Computed values

| Formula | Symmetry | System | Functional | Remark | Result | lab value |
|---|---|---|---|---|---|---|
| trigonal TaTiMoP3 | P3m1, No. 156 | - | PET-OMat-S (machine-learned potential) | without LO-TO splitting | top zone-centre optical mode 413 1/cm | - |
| CoAl2 | P-3m1 | - | PET-OMat-S (machine-learned potential) | - | B_0 116 GPa | - |
| rhombohedral MgCu2O4 | R3m, No. 160 | - | MACE-MPA-0 (machine-learned potential) | - | ΔE_f -1.19 eV/atom | - |
| monoclinic HfSnGeSiS8 | P2, No. 3 | - | GGA-PBEsol | - | mean radius of the first coordination shell around the sulfur site 2.212 Å | - |
| cubic Ba2ZrTiO6 | Fm-3m, No. 225 | +2% equibiaxial strain in (001) | PET-OMat-S (machine-learned potential) | without LO-TO splitting | top zone-centre optical mode 723 1/cm | - |
| willemite-II silicon nitride | I-43d, No. 220 | +2% (001) biaxial strain, out-of-plane dimension fixed | GGA-PBEsol | - | computed energy gap 3.80 eV | unstrained Si3N4 (amorphous): band gap = 5.0 eV (approximate value) |
| Zr2Ta3C5 | C2/m | +2.25% biaxial strain in the (001) plane, other dimensions held | MACE-MPA-0 (machine-learned potential) | - | E_strain 29.22 meV per atom; avg. in-plane stress (+ = tension) 16.65 GPa | - |
| monoclinic PbGeSi2O8 | C2, No. 5 | - | MACE-MPA-0+D3(BJ) (machine-learned potential) | - | ΔE_f -2.10 eV/atom | - |
| orthorhombic LaMnSi2 | Cmcm, No. 63 | +2% equibiaxial strain in (010) | GGA-PBE | - | net magnetization 0.45 μB/atom | unstrained LaMnSi2 (Cmcm): saturation moment per atom = 0.45 μB (powder, 4.2 K, magnetisation extrapolated to infinite field) |
| tetragonal Ca2TiPbO6 | P4/mmm, No. 123 | - | MACE-MPA-0 (machine-learned potential) | without LO-TO splitting | top zone-centre optical mode 773 1/cm | - |
| LaYTa2O8 | P2 | +0.8% biaxial strain in the (001) plane | SevenNet-l3i5 (machine-learned potential) | - | E_strain 1.012 meV per atom; avg. in-plane stress (+ = tension) 1.488 GPa | - |
| tetragonal Fe2Co6NiSi3 | I4/mmm, No. 139 | uniaxial strain ε = +1% along [100] | GGA-PBEsol | - | volume per atom 10.6 Å^3/atom | - |